{"formula": "zinc-blende HgTe", "case": "at 4 gigapascals", "xc": "GGA-PBEsol", "modulus of rigidity (Hill average) [GPa]": 12.27, "Hill-averaged Young's modulus [GPa]": 34.52, "elastic tensor component C11 [GPa]": 70.22, "elastic tensor component C12 [GPa]": 57.37, "elastic tensor component C44 [GPa]": 18.89, "ν_VRH": 0.407, "lab value": "HgTe (F-43m) at ambient pressure: shear modulus 14.6 GPa (290 K, Hill average from single-crystal stiffnesses), Young's modulus 39.4 GPa (290 K, Hill average from single-crystal stiffnesses), Poisson's ratio 0.344 (isotropic average of measured elastic constants); HgTe (cubic, F-43m) at ambient pressure: C12 36.6 GPa; HgTe (zincblende, F-43m) at ambient pressure: C11 54.8 GPa (290 K), C44 20.5 GPa (300 K)"}
{"formula": "CsCaH3", "sg": "Pm-3m", "xc": "GGA-PBEsol", "modulus of rigidity (Hill average) [GPa]": 20.73, "Hill-averaged Young's modulus [GPa]": 48.83, "elastic tensor component C11 [GPa]": 54.47, "elastic tensor component C12 [GPa]": 10.66, "elastic tensor component C44 [GPa]": 19.98}
{"formula": "In₂ScYN₄", "sg": "R3m", "xc": "PET-OMat-S+D3(BJ) (machine-learned potential)", "modulus of rigidity (Hill average) [GPa]": 102.8, "Hill-averaged Young's modulus [GPa]": 257.1, "elastic tensor component C11 [GPa]": 329.3, "elastic tensor component C12 [GPa]": 105.1, "elastic tensor component C13 [GPa]": 90.71, "elastic tensor component C33 [GPa]": 319.1}
{"formula": "2H-SiC", "case": "+2% equibiaxial strain in (0001)", "xc": "GGA-PBEsol", "modulus of rigidity (Hill average) [GPa]": 177.5, "Hill-averaged Young's modulus [GPa]": 407.4, "elastic tensor component C11 [GPa]": 449.5, "elastic tensor component C12 [GPa]": 76.92, "elastic tensor component C13 [GPa]": 43.94, "lab value": "unstrained SiC (phase not stated): shear modulus 179 GPa (ceramic, armour-grade tile, density 3.152 g/cm3, ultrasonic); unstrained SiC (α, P63mc): Young's modulus 410 GPa (ceramic)"}
{"formula": "TiRuPtSi2", "sg": "I-4m2", "xc": "PET-OMat-S (machine-learned potential)", "modulus of rigidity (Hill average) [GPa]": 63.85, "Hill-averaged Young's modulus [GPa]": 171.5, "elastic tensor component C11 [GPa]": 263.9, "elastic tensor component C12 [GPa]": 153.7, "elastic tensor component C13 [GPa]": 120.9, "elastic tensor component C33 [GPa]": 318.4}
{"formula": "CaSeO₄", "sg": "I4₁/a", "xc": "GGA-PBEsol", "modulus of rigidity (Hill average) [GPa]": 40.86, "Hill-averaged Young's modulus [GPa]": 105.7, "elastic tensor component C11 [GPa]": 154.0, "elastic tensor component C12 [GPa]": 68.88, "elastic tensor component C13 [GPa]": 53.22}
{"formula": "AlGa₂NAs₂", "sg": "I4̄m2", "xc": "PET-OMAD-S+D3(BJ) (machine-learned potential)", "modulus of rigidity (Hill average) [GPa]": 42.54, "Hill-averaged Young's modulus [GPa]": 111.0, "elastic tensor component C11 [GPa]": 158.4, "elastic tensor component C12 [GPa]": 49.19, "elastic tensor component C13 [GPa]": 77.56, "elastic tensor component C33 [GPa]": 127.4}
{"formula": "ZnHg₂S₃", "sg": "P3m1", "xc": "Stillinger-Weber (force field)", "modulus of rigidity (Hill average) [GPa]": 27.36, "Hill-averaged Young's modulus [GPa]": 73.85, "elastic tensor component C11 [GPa]": 123.1, "elastic tensor component C12 [GPa]": 62.09, "elastic tensor component C13 [GPa]": 60.02, "elastic tensor component C33 [GPa]": 126.0}